When BiSb$_5$Te$_5$Se in P3m1 is calculated with PBE+D4, the ΔH$_f$ is -0.13 eV/atom. When BiOBr in Pnma is calculated with r2SCAN meta-GGA, the m$_h$* (harmonic average over directions) is 1.119 m0. When a neutral N vacancy (site 2 of 2) in TiMoN in P31m (27-atom cell) is calculated with DFT-LDA, the DOS within ~0.4 eV of E$_F$ is 0.586 states/eV per atom. When Al$_3$PAsSb in P3m1 is calculated with DFT (PBE), the unit cell dimension a is 4.112 Å, the cell parameter along the c axis is 10.11 Å, the density ρ is 3.463 g/cm3, the average nearest-neighbor distance is 2.474 Å and the shortest interatomic distance is 2.388 Å. We ran r2SCAN meta-GGA on the (010) HfSiO$_4$ surface in Cmmm (t$_{film}$ = 13.1 Å) and found that its surface energy per unit area is 1.43 J m⁻². We ran DFT (PBEsol) on the point defect F$_\text{O}$ (next to 2 Ga) in InGaO$_3$ in R32 (substitution level 1/24) and found that its substitution energy E$_{sub}$ is 0.17 eV. We ran DFT (PBEsol) on Ba$_2$ZrTiO$_6$ in Fm$\bar{3}$m and found that its volume is 13.5 Å³ per atom. We ran HSE06 hybrid DFT on the (110) surface of CdHgSe2 in Pmn21 (11.4 Å film) and found that its computed minimum direct energy gap is 1.492 eV. We ran SCAN on a sheet of Ge2CO2 in I-4m2 (3 layers) and found that its ionisation energy is 7.77 eV. When the (001) η-AuSn$_4$ surface in Ccce (t$_{film}$ = 13.0 Å) is calculated with DFT (PBEsol), the DOS within ~0.2 eV of E$_F$ is 0.471 states/eV per atom. We ran PW91 on a (001) slab of MnSe (~8 Å thick, outermost Mn replaced by Zn) and found that its DOS within ~0.2 eV of E$_F$ is 0.370 states/eV per atom, its spin polarization P close to the Fermi level is 35.84 % and its largest local spin magnetic moment μ$_{spin}$ is 4.008 μ_B. We ran DFT (PBEsol) on Au substituting for Co in hcp Co in P63/mmc (1 in 36) and found that its substitution energy E$_{sub}$ is 0.90 eV. We ran DFT-LDA on a 2D form of InTe in P6$_3$/mmc (2 layers thick) and found that its ionisation energy is 5.29 eV. When BaHfS$_3$ in Pm$\bar{3}$m is calculated with DFT (PBE), the unit cell dimension a is 5.011 Å. We ran DFT-LDA on the (100) t-ZrO$_2$ surface (t$_{film}$ = 5.4 Å) and found that its ionisation energy is 5.04 eV. When the (100) WMo$_3$C$_4$ surface in Imm2 (t$_{film}$ = 7.2 Å) is calculated with r2SCAN meta-GGA (remark: doubtful: it includes the strain energy of another functional's geometry), the surface energy per unit area is 3.70 J m⁻². When the point defect Cl$_\text{Se}$ in PdSe$_2$ in Pa$\bar{3}$ (doped with 6.25% chlorine) is calculated with DFT (PBE), the DOS within ~0.4 eV of E$_F$ is 0.561 states/eV per atom. When Ge substituting for Sb in SbNbS4 in P-6m2 (25% Ge) is calculated with optB86b-vdW, the DOS within ~0.4 eV of E$_F$ is 0.586 states/eV per atom. When the (0001) surface of alpha-Ti in P63/mmc (20.4 Å film) is calculated with MEAM (force field), the surface energy per unit area is 2.14 J m⁻². Measurements on Ti (P63/mmc) find a mean surface energy of 1.7 J/m². We ran revPBE on the (111) L12 TiZn$_3$ surface in Pm$\bar{3}$m (t$_{film}$ = 8.9 Å) and found that its surface energy per unit area is 1.52 J m⁻². When the (10-11) surface of Gd2O2Se in P-3m1 (6.0 Å film) is calculated with DFT (PBEsol), the surface energy per unit area is 1.47 J m⁻². We ran vdW-DF2 on the (010) InGaN$_2$ surface in Cm (t$_{film}$ = 8.4 Å) and found that its computed energy band gap is 0.76 eV. When In0.5Ga0.5N (alloy, wurtzite, P63mc) is measured, the band gap is 1.75 eV (film, 295 K, optical absorption). We ran r2SCAN meta-GGA on Mg$_4$ZnO$_5$ in Immm (remark: doubtful) and found that its m$_h$* (harmonic average over directions) is 2.097 m0. We ran DFT (PBEsol) on the (11$\bar{2}$0) In$_3$PAsSb surface in P3m1 (t$_{film}$ = 4.4 Å) and found that its computed energy band gap is 1.45 eV. When the (111) surface of Au in Fm-3m (14.1 Å film) is calculated with DFT (PBE), the DOS within ~0.2 eV of E$_F$ is 0.291 states/eV per atom. When the (0001) Ni$_3$Sn surface in P6$_3$/mmc (t$_{film}$ = 4.2 Å) is calculated with DFT (PBE), the DOS within ~0.2 eV of E$_F$ is 1.404 states/eV per atom. We ran optB88-vdW on the (010) HfTa$_2$C$_3$ surface in Immm (t$_{film}$ = 6.7 Å) (remark: doubtful: it includes the strain energy of another functional's geometry) and found that its surface energy per unit area is 1.89 J m⁻². When the (100) PtNi$_2$ surface in I4/mmm (t$_{film}$ = 5.3 Å) is calculated with DFT-LDA, the DOS within ~0.2 eV of E$_F$ is 2.034 states/eV per atom, the spin polarization P close to the Fermi level is -66.30 % and the largest local spin magnetic moment μ$_{spin}$ is 0.751 μ_B. We ran PBE+D3 on a sheet of brucite MgH2O2 in P-3m1 (5 layers) and found that its ionisation energy is 4.52 eV. When the (100) TaMnGe$_4$ surface in C2/m (t$_{film}$ = 4.1 Å) is calculated with DFT-LDA, the net magnetic moment μ is 0.36 μB/atom. When the (11$\bar{2}$0) BiPd surface in P6$_3$/mmc (t$_{film}$ = 8.5 Å) is calculated with rVV10, the WF is 4.55 eV. We ran DFT (PBEsol) on the (110) surface of GdS in Fm-3m (7.8 Å film) (remark: not the ground state; doubtful) and found that its DOS within ~0.2 eV of E$_F$ is 1.022 states/eV per atom and its spin polarization P close to the Fermi level is -50.83 %.